Simulation summary

[DFT-PBEsol] altaite (PbTe): calculated band gap = 0.71 eV [lab value: band gap = 0.31 eV (cubic, 298 K)]
[GFN1-xTB (tight binding)] PbSi5N8 (R-3m), +0.75% biaxial strain in the (0001) plane: volume = 9.9 Å³ per atom
[PET-OMat-S (machine-learned potential)] Ni9PdFeMn (Amm2): energy of formation = -0.06 eV per atom
[DFT-HSE06] tetragonal TiBaO3: calculated band gap = 3.26 eV [lab value: band gap = 3.3 eV (n-type)]
[DFT-PBE] Ru3CoSi4 (Pm), at 4 GPa: longest distance from Si to its first shell of neighbours = 2.932 Å, change in volume = -1.835 %
[DFT-PBEsol] Cu3Pt (R-3m): density = 12.76 g/cm³, mean distance to the nearest neighbour = 2.535 Å, lattice constant a = 2.644 Å, lattice constant c = 24.87 Å, mean distance from the Cu site to its 12 nearest neighbours = 2.597 Å
[r2SCAN+D3(BJ)] InGaNSb (R3m), +2% biaxial strain in the (0001) plane: density of states within about 0.2 eV of the Fermi level = 0.148 states/eV per atom
[PET-OMat-S (machine-learned potential)] InAgTe2 (I-42d): volume = 35.1 Å³ per atom [lab value: volume = 33.02 Å³/atom (diffraction)]
[DFT-PBE] ordered Ge0.5625Si0.4375 (P3m1), +0.5% biaxial strain in the (10-10) plane: energy relative to the unstrained cell = 0.464 meV/atom, mean in-plane stress, positive in tension = 0.801 GPa
[DFT-PBE] TlKCl2 (P-3m1): lowest optical phonon at the zone centre (negative if imaginary) = 34.19 cm⁻¹, mean electronic relative permittivity = 3.047
[DFT-PBE] alpha-CsCl, +1% biaxial strain in the (001) plane: energy relative to the unstrained cell = 0.605 meV/atom, mean in-plane stress, positive in tension = 0.351 GPa
[SevenNet-l3i5 (machine-learned potential)] CrTiO3 (R32): volume = 11.1 Å³ per atom
[DFT-r2SCAN] L10 MnNi (P4/mmm) (remark: doubtful: it relaxed to a cell whose proportions differ from the given one's by over 8%): calculated band gap = 0.00 eV [lab value: MnNi (L1_0, P4/mmm): band gap = 0 eV (a metal, no gap)]
[DFT-PBE] NbNaO3 (R3m): lattice constant a = 5.631 Å, lattice constant c = 6.969 Å, density = 4.266 g/cm³, shortest distance from O to its first shell of neighbours = 1.891 Å, longest distance from O to its first shell of neighbours = 2.123 Å [lab value: NbNaO3 (perovskite type): density = 4.556 g/cm³ (X-ray cell volume)]
[PBE+D3(BJ)] NbGaS4 (P2/m) (remark: without LO-TO splitting): top optical phonon = 352 cm⁻¹
[DFT-PBE] ordered Zr0.5Ti0.5O2 (I-4m2): mean electron mass = 0.79 electron masses
[PET-OMat-S (machine-learned potential)] GaB3P4 (P-43m): shear modulus (Hill average) = 97.42 GPa, Young's modulus (Hill average) = 233.1 GPa, elastic constant C11 = 231.4 GPa, elastic constant C12 = 76.20 GPa, elastic constant C44 = 113.4 GPa, Poisson's ratio (Hill average) = 0.196
[DFT-PBE] AlCuSiSe4 (I-4), +1.5% biaxial strain in the (001) plane (remark: without LO-TO splitting): top optical phonon = 390 cm⁻¹
[DFT-PBE] Mo2S3Se, sheet, +0.5% biaxial strain in its plane (remark: doubtful): hole mass (harmonic mean over directions) = 3.060 m_e
[DFT-PBE] Hf3TiO8 (Cmmm) (remark: doubtful: it includes the strain energy of another functional's geometry): energy of formation = -3.32 eV per atom
[DFT-PBEsol] FeB-type HfSi: volume = 16.8 Å³ per atom [lab value: volume = 16.97 Å³/atom (diffraction)]
[PBE+U] V2YF11 (I4/mcm): lattice constant a = 8.642 Å, lattice constant c = 10.30 Å
[DFT-PBEsol] CoTe (P63/mmc): lattice constant a = 3.851 Å, lattice constant c = 5.203 Å, density = 9.270 g/cm³, mean distance to the nearest neighbour = 2.576 Å [lab value: a = 3.89 Å (NiAs type, nominal composition), density = 8.77 g/cm³ (B8)]
[DFT-r2SCAN] RuNiSi2 (P21), -1% uniaxial strain along [010]: lattice constant a = 4.578 Å, lattice constant b = 4.566 Å, lattice constant c = 4.584 Å, density = 7.482 g/cm³, mean distance to the nearest neighbour = 2.366 Å, shortest distance from Ni to its first shell of neighbours = 2.352 Å
[BLYP] Zr3N (R-3c), -2.25% biaxial strain in the (0001) plane: density of states at the Fermi level = 0.919 states/eV per atom, energy relative to the unstrained cell = 13.04 meV/atom, mean in-plane stress, positive in tension = -4.967 GPa
[MACE-MPA-0 (machine-learned potential)] Sc2InLaO6 (R3): lowest optical phonon at the zone centre (negative if imaginary) = 70.58 cm⁻¹
[DFT-PBE] V2LuYO8 (I-4m2), +3% biaxial strain in the (001) plane: lattice constant a = 7.312 Å, lattice constant c = 6.174 Å, density = 4.967 g/cm³, mean distance to the nearest neighbour = 1.830 Å, shortest distance from O to its first shell of neighbours = 1.722 Å, longest distance from O to its first shell of neighbours = 1.724 Å
[DFT-r2SCAN] MoW2O9 (P-3m1): energy of formation = -2.19 eV per atom
[DFT (LDA)] TiGeO4 (F-43m): calculated smallest direct gap = 4.557 eV
[DFT-r2SCAN] NiAl5 (C2/m), +4.5% biaxial strain in the (001) plane: lattice constant a = 4.915 Å, lattice constant b = 8.665 Å, lattice constant c = 4.582 Å, density = 3.526 g/cm³, mean distance to the nearest neighbour = 2.679 Å, shortest distance from Ni to its first shell of neighbours = 2.658 Å
[Tersoff (force field)] ordered Si0.5Ge0.5 (P3m1), +2% biaxial strain in the (0001) plane: volume = 21.9 Å³ per atom
[DFT-PBEsol] AlV4Se8 (F-43m), on the lattice of V4AlS8: density of states within about 0.4 eV of the Fermi level = 0.686 states/eV per atom, largest spin moment on one atom = 0.015 μB